Calculated properties

B2 TaRu (Pm-3m, No. 221)
functional: LDA+SOC
average DOS within approximately ±0.2 eV of the Fermi level: 1.436 states/eV per atom
average electron speed at the Fermi level: 3.334 10⁵ m/s

antiperovskite Mn3GaC
functional: GGA-PBE
average DOS within approximately ±0.2 eV of the Fermi level: 0.828 states/eV per atom
spin polarization ratio near the Fermi energy: -39.20 %
largest atomic spin magnetic moment: 1.294 μ_B
experiment: ordered moment 1.8 μB (for Mn, in the antiferromagnetic state, by neutron diffraction)

Fe2CoPd3Ni2 (Pmmm, No. 47)
functional: AM05
average DOS within approximately ±0.2 eV of the Fermi level: 0.591 states/eV per atom
spin polarization ratio near the Fermi energy: -53.16 %
largest atomic spin magnetic moment: 2.970 μ_B

Pd2GeBi (Cm), +1% uniaxial strain along [100]
functional: GGA-PBEsol
average DOS within approximately ±0.2 eV of the Fermi level: 0.356 states/eV per atom

MgZn (P-6m2)
functional: DFT-LDA
average DOS within approximately ±0.2 eV of the Fermi level: 0.296 states/eV per atom
average electron speed at the Fermi level: 11.03 10⁵ m/s

ZnSiN2 (zinc silicon nitride) (P-6m2, No. 187)
functional: r²SCAN
average DOS within approximately ±0.2 eV of the Fermi level: 0.064 states/eV per atom

TaTi3Si3Ge (Pmm2, No. 25)
functional: AM05
average DOS within approximately ±0.2 eV of the Fermi level: 0.598 states/eV per atom

LaMnRuSi2 (I-4m2)
functional: DFT-LDA
average DOS within approximately ±0.2 eV of the Fermi level: 0.718 states/eV per atom
spin polarization ratio near the Fermi energy: -27.48 %
largest atomic spin magnetic moment: 2.271 μ_B

TiMoS4 (P-6m2)
functional: rev-vdW-DF2
remark: doubtful
average DOS within approximately ±0.2 eV of the Fermi level: 0.188 states/eV per atom

LaZrBr2, isolated sheet
functional: GGA-PBE
average DOS within approximately ±0.2 eV of the Fermi level: 1.163 states/eV per atom

CeHf3Si4 (Pm, No. 6), -1% uniaxial strain along [100]
functional: r²SCAN
remark: doubtful
average DOS within approximately ±0.2 eV of the Fermi level: 0.563 states/eV per atom

Nb2BAs (P63/mmc, No. 194), on the lattice of Nb2CAs
functional: TPSS
average DOS within approximately ±0.2 eV of the Fermi level: 0.296 states/eV per atom